Simulation summary

Formula  Space group  Case  Method  Remark  Result  experimental value
Bi1 Na3 O4  Cmmm, #65  (001) biaxial strain, ε = -1.6%  HSE06@PBE  -  calculated electronic band gap 2.4 eV  unstrained Bi1 Na3 O4 (monoclinic, P2/c): band gap = 2.61 eV (powder)
ordered TlGaSe0.5Te1.5  Fmm2, #42  uniaxial strain ε = +0.75% along [100]  MACE-MPA-0 (machine-learned potential)  -  average volume per atom 32 Å³ per atom  -
Mg4Zn3O7  R-3m  +3% uniaxial strain along [1-100]  SevenNet-0 (machine-learned potential)  -  average volume per atom 10 Å³ per atom  -
C8 Ta5 Zr3  R-3m, #166  uniaxial strain ε = -0.8% along [0001]  PBEsol  -  density of states N(E) averaged over approximately E_F ± 0.4 eV 0.281 states/eV per atom; strain energy 1.083 meV atom⁻¹; uniaxial stress (tension positive) -3.595 GPa  -
A15 V3Rh  -  -  r²SCAN  doubtful  density of states N(E) averaged over approximately E_F ± 0.2 eV 0.666 states/eV per atom  -
Mg1 O2 Sn1  P4mm, #99  -  HSE06@PBE  -  calculated electronic band gap 2.3 eV  -
h-boron nitride  -  uniaxial strain ε = +0.75% along [0001]  non-SCC DFTB+LJ (tight binding)  -  calculated electronic band gap 3.4 eV  unstrained BN (hexagonal, P63/mmc): band gap = 5.96 eV (indirect)
ordered Si0.5Ge0.5  P-6m2, #187  uniaxial strain ε = -0.8% along [11-20]  PBE  -  strain energy 0.643 meV atom⁻¹; uniaxial stress (tension positive) -1.177 GPa  -
Al1 Ga1 O3  Pnma, #62  -  LDA  doubtful: it includes the strain energy of another functional's geometry  ΔE_f -2.6 eV per atom  -
Nb3Zr2N5  R-3m  -  LDA  -  calculated density 8.179 g cm⁻³; mean distance to the closest neighbouring atom 2.199 Å; a 3.121 Å; c 38.34 Å; mean Nb-site bond distance (CN = 6) 2.194 Å  -
O5 Pb1 S2  P21/c, #14  -  PBE  -  calculated electronic band gap 3.6 eV  -
ordered GeS0.5Se0.25Te0.25  Pm, #6  (001) biaxial strain, ε = -2%  LDA  doubtful: this method may have relaxed the cell to another structure than the given one  average volume per atom 21 Å³ per atom  -
zinc-blende CdTe  F-43m  +1% biaxial strain in the (110) plane  PBE  -  calculated electronic band gap 0.5 eV  unstrained CdTe (F-43m): band gap = 1.5 eV (bulk)
ordered Hf0.5Zr0.5O2  Pc, #7  (001) biaxial strain, ε = -1.6%  PBEsol  -  strain energy 7.213 meV atom⁻¹; average of the two in-plane principal stresses (tension taken as positive) -6.478 GPa  -
W3NbSe2Te6  Pm  -  rev-vdW-DF2  -  density of states N(E) averaged over approximately E_F ± 0.4 eV 0.358 states/eV per atom  -
Ge1 O7 Si1 Y2  Cm, #8  uniaxial strain ε = -1% along [010]  r²SCAN  -  strain energy 0.471 meV atom⁻¹; uniaxial stress (tension positive) -0.948 GPa  -
Pd1 Si4 Ti2 Zr1  Pm, #6  uniaxial strain ε = -1.5% along [010]  PBEsol  -  strain energy 1.617 meV atom⁻¹; uniaxial stress (tension positive) -2.154 GPa  -
Pb4C3Ge  Pmm2  -  LDA  doubtful: it includes the strain energy of another functional's geometry  ΔE_f 1.1 eV per atom  -
Cd1 Pb3 S2 Te2  Cmm2, #35  -  SevenNet-0 (machine-learned potential)  -  min. optical phonon freq. at Γ (imag. as negative) -82.43 cm-1  -
Ru3CN2  Amm2  -  PET-OMat-S (machine-learned potential)  -  average volume per atom 11 Å³ per atom  -
La2RuAlO6  P4/mmm  at 6 GPa  PBEsol  -  a 3.822 Å; c 7.629 Å; calculated density 7.477 g cm⁻³; mean distance to the closest neighbouring atom 2.040 Å; minimum distance from Al to its nearest neighbors 1.826 Å; d_max from Al to its first coordination shell 1.911 Å  -
O6 Sn1 Sr2 Ti1  I4/m, #87  (001) biaxial strain, ε = +0.5%  rigid-ion Morse (force field)  doubtful  average volume per atom 13 Å³ per atom  -
S2 Sc1 Ta1  P-3m1, #164  (11-20) biaxial strain, ε = +3%  PBE  -  a 3.368 Å; c 7.065 Å; calculated density 7.136 g cm⁻³; mean distance to the closest neighbouring atom 2.587 Å; minimum distance from Ta to its nearest neighbors 2.569 Å; d_max from Ta to its first coordination shell 2.581 Å  -
B1 Ga1 Li4 Sb2  R-3m, #166  at 1.5 GPa  PBE  -  density of states N(E) averaged over approximately E_F ± 0.4 eV 0.224 states/eV per atom  -